Calculated properties

Compound & Symmetry & System & Method & Remark & Result & observed \\
\hline
Janus SSeSn & - & - & GW (G0W0 from PBE) & - & computed lowest direct bandgap 1.932 eV & - \\
B$_{2}$N$_{7}$Sc$_{4}$Y & Cm & - & DFT-PBE & - & average distance from the Y site to its 3 nearest neighbors 2.228 Å & - \\
alpha-Sn & Fd-3m & -0.75% biaxial strain in the (001) plane & WC & - & DOS near E$_{F}$ (about ±0.2 eV) 0.075 states/eV per atom & - \\
wurtzite beryllium telluride & - & - & SevenNet-l3i5 (machine-learned potential) & - & atomic volume 22.9 Å³ per atom & - \\
Si$_{4}$TaTi & F222 & - & PET-OMAD-S (machine-learned potential) & - & formation energy per atom -0.63 eV/atom & - \\
Hf5C2N3 & R-3m & -1.2% biaxial strain in the (0001) plane & LAK & - & computed bandgap energy 0.00 eV & - \\
CsCl-type lithium bromide & - & - & DFT-PBEsol & - & computed bandgap energy 3.07 eV & LiBr (rock salt, Fm-3m): band gap = 7.6 eV (mostly low-temperature values) \\
MoS$_{4}$W & - & isolated sheet, both in-plane lattice constants changed by +3% & GFN1-xTB (tight binding) & - & strain-induced change in total energy 19.80 meV/atom; average in-plane stress (tensile positive) 3.299 N/m & - \\
manganese silicon nitride & Cm & - & DFT-r2SCAN & - & net magnetic moment μ 0.00 Bohr magnetons per atom & - \\
Sb4S3SeTe2 & - & sheet, -1.2% uniaxial strain in its plane, at right angles to a shortest lattice vector & HSE06@PBE & doubtful & IP 5.36 eV & - \\
Si5Ge3Sn2 & R3m & +1.5% biaxial strain in the (0001) plane, other dimensions held & DFT-PBE & - & DOS near E$_{F}$ (about ±0.2 eV) 0.048 states/eV per atom; strain-induced change in total energy 4.955 meV/atom; average of the two in-plane principal stresses (tension taken as positive) 2.218 GPa & - \\
O$_{4}$TiV & I$\bar{4}$m2 & - & SevenNet-0 (machine-learned potential) & without LO-TO splitting & highest-frequency Γ mode without LO–TO splitting 482 1/cm & - \\
wurtzite gallium phosphide & - & - & r2SCAN0 & - & computed lowest direct bandgap 3.036 eV & GaP (wurtzite, P63mc): band gap = 2.13 eV (nanostructure, 4 K) \\
C$_{4}$Hf$_{2}$WZr & C2/m & (100) plane strained biaxially by -0.5% & DFT-PBEsol & - & atomic volume 11.7 Å³ per atom & - \\
CdZnSnO4 & Imma & - & MACE-MPA-0 (machine-learned potential) & - & atomic volume 13.2 Å³ per atom & - \\
S$_{5}$Se$_{3}$Sn$_{4}$ & R3m & (0001) plane strained biaxially by +1.6% & GLLB-SC & doubtful & hole eff. mass (directional harmonic avg.) 0.735 m_e & - \\
BrCs$_{2}$IO$_{6}$ & Cm & (001) plane strained biaxially by -3% & DFT-PBEsol & - & computed bandgap energy 2.84 eV & - \\
CrFeP & Pnma & - & DFT-PBE & - & formation energy per atom -0.61 eV/atom & - \\
BiSe$_{4}$Ta & I4$_{1}$/a & - & DFT-PBE & - & hole eff. mass (directional harmonic avg.) 0.505 m_e; energy relative to the Cmmm phase 6.32 meV/atom & - \\
Ge$_{3}$Si & P3m1 & +3.6% strain along [11$\bar{2}$0], no Poisson relaxation & PET-OMAD-S (machine-learned potential) & - & strain-induced change in total energy 10.88 meV/atom; applied uniaxial stress (σ > 0 for tension) 4.178 GPa & - \\
ScAl3N4 & P3m1 & - & DFT-PBE & - & formation energy per atom -1.58 eV/atom & - \\
AlAs$_{2}$Ga$_{3}$Sb$_{2}$ & Pmm2 & - & HSE06@PBE & - & computed bandgap energy 0.85 eV & - \\
HfSe$_{4}$Sn & - & isolated sheet & DFT (LDA) & - & DOS near E$_{F}$ (about ±0.2 eV) 0.196 states/eV per atom & - \\
Mg2ZrTiS6 & R3 & -3% uniaxial strain along [11-20], other dimensions held & DFT-PBE & - & wavenumber of the lowest-lying optical phonon at the Brillouin zone centre (negative if imaginary) 91.74 1/cm & - \\